Compound	Space group	Case	Theory	Remark	Result	measured
MoNbZr	P4/nmm, #129	-	r2SCAN+rVV10	the magnetic order is undecided	net magnetization 0.15 μB per atom	-
Be2ZnSe3	Cc, #9	-	r2SCAN with spin-orbit coupling	-	r2SCAN valence-band split-off energy 0.407 eV; VBM spin splitting (r2SCAN) 0.000 meV; coefficient of the k-linear term in the valence-band-edge spin splitting calculated with r2SCAN 0.07 eV Å; r2SCAN Rashba fraction of the VBM spin texture 97 %; r2SCAN share of the spin texture along one axis near the VBM 51 %	-
Ba3ZnO4	Pnma	-	r²SCAN	-	ΔEf -2.42 eV per atom	-
LiSiS2	P2/m, #10	-	AMSET without the carriers' screening of phonons (r2SCAN's bands fitted to HSE06's, with spin-orbit coupling)	-	μe (AMSET, 600 K) 14 cm² V⁻¹ s⁻¹; n-type PF_max at 600 K calculated with AMSET 6.4 μW/(cm K²); n-type Seebeck coefficient S (10¹⁹ cm⁻³, 600 K, AMSET) -376 μV/K; zT_max (n-type, 600 K, assumed κ_lat) 0.30; AMSET electron mobility along the second-best axis at 600 K 4 cm² V⁻¹ s⁻¹; polar optical phonon scattering rate of electrons in the pure crystal at 600 K 258.4 per ps	-
CdHg2TeSe2	Cmc2_1, #36	-	r2SCAN+rVV10	-	net magnetization 0.00 μB per atom	-
Mn5PdS8	C2/m	temperature: 300	Boltzmann equation in r2SCAN	without scattering by electrons or spins; metallic, and in good metals electrons carry most of the heat; the lattice part leaves out scattering by electrons, so may be too high	average κL (r2SCAN, 300 K) 5.86 W/mK; minimum over directions of the lattice thermal conductivity κl at room temperature from r2SCAN Boltzmann transport 5.55 W/mK; max/min LTC anisotropy at room temperature (DFT-r2SCAN + BTE) 1.15	-
wurtzite GaAs	P63mc	-	HSE06	-	computed band-gap energy 1.29 eV	GaAs (F-43m): band gap = 1.37 eV (surface-barrier photoresponse)
Mn3B	Cmcm	-	r²SCAN	-	net magnetization 0.00 μB per atom	-
Pb3GeO8	Immm, #71	-	HSE06	-	directionally averaged coefficient of linear thermal expansion at room temperature from HSE06 within the full quasiharmonic approximation 8.2 ppm/K; proportion of the positive thermal expansion contribution cancelled by negative-Grüneisen phonons at room temperature in HSE06 10 %; minimum principal thermal expansivity at room temperature calculated with HSE06 0.3 ppm/K; HSE06 maximum directional coefficient of thermal expansion at room temperature 11.9 ppm/K	-
Sr2PBr	R-3m, #166	-	strained cells' stresses (r2SCAN+rVV10)	-	longitudinal modulus used as AMSET input 64 GPa	-
Fe6Si2B	P-62m, #189	-	phonons alone in PBEsol, with the spins held in order, at 300 K	-	electronic mean free path ℓ (300 K, phonon scattering only) 8.5 nm; ρph(300 K) 27.17 μΩ-cm	-
Hg2ZnSe3	Cc	-	HSE06	-	net magnetization 0.00 μB per atom	-
FeMo5V6	Immm, #71	-	r²SCAN	-	middle principal plasma frequency normalised by the highest 0.89; solar absorptance αs (flat surface) 33 %; T_vis (daylight, 10 nm thick film) 15 %; plasmonic quality factor −ε1/ε2 at 633 nm 0.08; optical reflectance for 633 nm light 61 %; polarization-dependent reflectance difference (633 nm) 1 points	-
SnCdAsP	Cc, #9	(11-2) slab	r²SCAN	-	surface energy σ 0.66 J/m^2	-
Pd2Se3	Pmmn	(001) surface	r2SCAN+rVV10	-	valence band maximum below the vacuum level 4.88 eV	-
Ag2ZnSiO4	Pc	-	an optimally tuned hybrid (PBE-based, with a spin-orbit correction)	-	computed Eg^dir − Eg (optimally tuned hybrid) 0.08 eV	-
Al6Ge5	R-3c	-	Boltzmann equation in the hybrid HSE06	-	HSE06 BTE fraction of phonon thermal conductivity arising from intermode tunneling at room temperature 4.33 %; ratio of maximum to minimum directional lattice thermal conductivity at room temperature from the Boltzmann transport equation with HSE06 1.16; smallest principal value of the HSE06 BTE lattice thermal conductivity tensor at room temperature 6.07 W/mK; phonon ⟨Γ/ω⟩ at room temperature (HSE06, BTE) 1.97 %; Tr(κph)/3 at room temperature at the HSE06 level 6.39 W/mK	-
tetragonal TiMg2O4	-	-	r²SCAN	-	compression modulus 160 GPa	TiMg2O4 (cubic inverse spinel, Fd-3m): bulk modulus = 148 GPa (powder, 300 K, high-pressure XRD)
CrFeTeO6	P4_2nm, #102	-	Boltzmann equation in r2SCAN	-	off-diagonal share of the lattice thermal conductivity at room temperature from r2SCAN Boltzmann transport 1.74 %; average relative linewidth ⟨Γ/ω⟩ at room temperature from the r2SCAN phonon Boltzmann equation 0.96 %	-
Al2Zn	P-3m1, #164	(0001) slab	r²SCAN	-	surface energy σ 0.80 J/m^2	-
Zn2GeSe4	I-42m, #121	-	HSE06	-	computed direct gap Eg^dir 2.53 eV; computed Eg^SOC 2.40 eV	-
Re2Cs2S5	R-3c, #167	-	HSE06	-	computed direct gap Eg^dir 1.79 eV	-
GaLa2P	Cmcm, #63	-	r²SCAN	-	cell volume per atom 28.6 Å³ per atom	-
GaCuTeS	Cc, #9	-	r²SCAN	-	lattice thermal conductivity along the most conductive direction at room temperature (BTE, r2SCAN) 8.90 W/mK	-